crystal, space group, case, experiment, method, remark, result
monoclinic Y2ZnPtO6, P2_1/c, n-type conduction, -, HSE06 with spin–orbit coupling, -, thermoelectric power (TEP) at 900 K with doping of 1e+18 per cubic centimetre -763 μV K⁻¹; thermoelectric power (TEP) at 900 K with doping of 1e+19 per cubic centimetre -564 μV K⁻¹; thermoelectric power (TEP) at 900 K with doping of 1e+20 per cubic centimetre -367 μV K⁻¹; thermoelectric power (TEP) at 900 K with doping of 1e+21 per cubic centimetre -178 μV K⁻¹
monoclinic Zn2Ge3O8, C2/m, -, -, r2SCAN, -, mean phonon frequency ⟨ω⟩ for Zn atoms 179 cm⁻¹; mean phonon frequency ⟨ω⟩ for Ge atoms 285 cm⁻¹; mean phonon frequency ⟨ω⟩ for O atoms 502 cm⁻¹
Ag2CuPS4, I-4, electrons, -, HSE06 with spin–orbit coupling, -, thermoelectric power (TEP) at 600 K with doping of 1e+18 per cubic centimetre -406 μV K⁻¹; thermoelectric power (TEP) at 600 K with doping of 1e+19 per cubic centimetre -217 μV K⁻¹; thermoelectric power (TEP) at 600 K with doping of 1e+20 per cubic centimetre -88 μV K⁻¹
CsICl2, R-3m, -, -, r2SCAN+rVV10 and r2SCAN, -, position of the strongest infrared absorption band 216 cm⁻¹; infrared intensity I_IR of the strongest IR-active phonon 486 km/mol; sum of IR intensities 584 km/mol; highest infrared-active longitudinal optical mode frequency 294 cm⁻¹
Zn2SiO4 phase III, -, -, -, r2SCAN, -, highest infrared-active longitudinal optical mode frequency 1031 cm⁻¹
CaLaNiFeO6, Pc, at 300 K, -, r2SCAN+U, -, median heat-carrier MFP 32 nm; thermal-conductivity-weighted median phonon group velocity 3.3 km s⁻¹; κ-weighted median phonon relaxation time 7.8 ps
Mn3TiSe6, R3, -, -, r2SCAN, -, Mn c-axis RMS displacement at 298 K 0.108 Å; 298 K rms displacement ⟨u_⊥c²⟩^(1/2) of manganese atoms 0.104 Å; Ti c-axis RMS displacement at 298 K 0.114 Å; 298 K rms displacement ⟨u_⊥c²⟩^(1/2) of titanium atoms 0.117 Å; Se c-axis RMS displacement at 298 K 0.114 Å; 298 K rms displacement ⟨u_⊥c²⟩^(1/2) of selenium atoms 0.102 Å
tetragonal In2AlAs3, I-4m2, valence-band holes, -, r2SCAN with spin–orbit coupling, "The undoped crystal's own electrons and holes change the coefficient by 10 μV/K or more up to 10¹⁸ per cm³ at 900 K, and the second set's often at heavier doping and lower temperature too. Those values hang on the gap, and on giving electrons and holes the same relaxation time. r2SCAN usually makes a gap too narrow. HSE06 gives these bands a gap of 1.03 eV", thermoelectric power (TEP) at 900 K with doping of 1e+18 per cubic centimetre 545 μV K⁻¹; thermoelectric power (TEP) at 900 K with doping of 1e+19 per cubic centimetre 439 μV K⁻¹; thermoelectric power (TEP) at 900 K with doping of 1e+20 per cubic centimetre 255 μV K⁻¹; thermoelectric power (TEP) at 900 K with doping of 1e+21 per cubic centimetre 113 μV K⁻¹
CsTeF5, Pnma, electrons, -, r2SCAN with spin–orbit coupling, -, thermoelectric power (TEP) at 900 K with doping of 1e+18 per cubic centimetre -652 μV K⁻¹; thermoelectric power (TEP) at 900 K with doping of 1e+19 per cubic centimetre -454 μV K⁻¹; thermoelectric power (TEP) at 900 K with doping of 1e+20 per cubic centimetre -259 μV K⁻¹; thermoelectric power (TEP) at 900 K with doping of 1e+21 per cubic centimetre -85 μV K⁻¹
Dy2OS2, P21/c, at 300 K, -, r2SCAN, -, phonon frequency below which 50% of the heat is carried for a grain size of 100 nm 55 cm⁻¹; phonon frequency below which 90% of the heat is carried for a grain size of 100 nm 160 cm⁻¹
Er2Si2O7, C2/m, at 300 K, -, r2SCAN, -, median heat-carrier MFP 62 nm; thermal-conductivity-weighted median phonon group velocity 3.1 km s⁻¹; κ-weighted median phonon relaxation time 16 ps
pyrochlore-type Pd2In2O7, -, n-type conduction, -, r2SCAN with spin–orbit coupling, "The electrons are so heavy that they may hop rather than move in bands, which the calculation assumes", peak thermoelectric power factor per relaxation time at 300 K 18 ×10¹⁰ W/(m K² s); peak thermoelectric power factor per relaxation time at 600 K 25 ×10¹⁰ W/(m K² s); peak thermoelectric power factor per relaxation time at 900 K 27 ×10¹⁰ W/(m K² s)
orthorhombic K2NiAs2, Cmcm, -, -, HSE06 with spin–orbit coupling, -, intrinsic carrier concentration at 900 K 6e+16 per cm³
monoclinic ZnSiAsP, Cc, at a temperature of 300 K, -, r2SCAN, -, lattice thermal conductivity 22 W/(m K); phonon thermal conductivity of the isotopically pure crystal 23 W/(m K); κ_lat (grain size 100 nm) 6.8 W/(m K); phononic thermal diffusivity 13 mm²/s; C_V per unit volume 1.79 MJ/(m³ K); heat-capacity-weighted phonon–phonon linewidth in per cent of frequency 0.70
monoclinic Tl2CO3, C2/m, -, -, r2SCAN+rVV10, -, vib. free energy (50 K) 73 meV atom⁻¹; vib. free energy (100 K) 67 meV atom⁻¹; vib. free energy (200 K) 45 meV atom⁻¹; vib. free energy (298 K) 15 meV atom⁻¹; vib. free energy (600 K) -112 meV atom⁻¹; vib. free energy (1000 K) -332 meV atom⁻¹
orthorhombic Gd2OSe2, Pnma, -, -, r2SCAN and PBEsol, -, low-frequency dielectric constant 19.1
AsS2, P21, -, -, r2SCAN, signs depend on the cell's orientation, second harmonic generation (SHG) coefficient d22 35.8 pm/V; second harmonic generation (SHG) coefficient d16 1.52 pm/V; second harmonic generation (SHG) coefficient d14 1.38 pm/V; second harmonic generation (SHG) coefficient d23 -0.08 pm/V
Ag2GaBO4, I-4, -, -, r2SCAN, -, Ag c-axis RMS displacement at 298 K 0.135 Å; 298 K rms displacement ⟨u_⊥c²⟩^(1/2) of silver atoms 0.111 Å; Ga c-axis RMS displacement at 298 K 0.082 Å; 298 K rms displacement ⟨u_⊥c²⟩^(1/2) of gallium atoms 0.077 Å; B c-axis RMS displacement at 298 K 0.085 Å; 298 K rms displacement ⟨u_⊥c²⟩^(1/2) of boron atoms 0.080 Å
hexagonal ZrCuGa, P6_3/mmc, -, -, r2SCAN, has imaginary modes; without LO-TO splitting, top zone-centre optical mode 252 cm⁻¹
trigonal ordered Ge0.25Si0.75O2, P3_221, valence-band holes, -, HSE06 with spin–orbit coupling, "The holes are so heavy that they may hop rather than move in bands, which the calculation assumes", thermoelectric power (TEP) at 300 K with doping of 1e+18 per cubic centimetre 776 μV K⁻¹; thermoelectric power (TEP) at 300 K with doping of 1e+19 per cubic centimetre 577 μV K⁻¹; thermoelectric power (TEP) at 300 K with doping of 1e+20 per cubic centimetre 380 μV K⁻¹; thermoelectric power (TEP) at 300 K with doping of 1e+21 per cubic centimetre 194 μV K⁻¹
hexagonal ZnS, P6_3mc, -, -, r2SCAN, signs depend on the cell's orientation, second harmonic generation (SHG) coefficient d33 11.5 pm/V; second harmonic generation (SHG) coefficient d31 -5.55 pm/V
monoclinic ordered Bi2Te2.5Se0.5, C2/m, -, -, r2SCAN+rVV10, -, calculated E_g 0.00 eV
TlHPO3, P21/c, -, -, r2SCAN, -, high-frequency dielectric constant 3.19; ε_ionic 11.1; refractive index 1.79; n_max − n_min 0.023; electronic zero-frequency reflectivity R(0) 0.080; high-frequency polarizability α_∞ 9.25 Å³ per formula unit
orthorhombic BaY2O4, Cmcm, at a temperature of 300 K, "BaY2O4 (Pnma): thermal conductivity = 3.9 W/(m K) (polycrystal, 88% dense, 298 K, laser flash with Neumann-Kopp heat capacity)", r2SCAN, -, lattice thermal conductivity 7.1 W/(m K); phonon thermal conductivity of the isotopically pure crystal 7.1 W/(m K); κ_lat (grain size 100 nm) 4.7 W/(m K); phononic thermal diffusivity 3.2 mm²/s; C_V per unit volume 2.23 MJ/(m³ K); heat-capacity-weighted phonon–phonon linewidth in per cent of frequency 2.2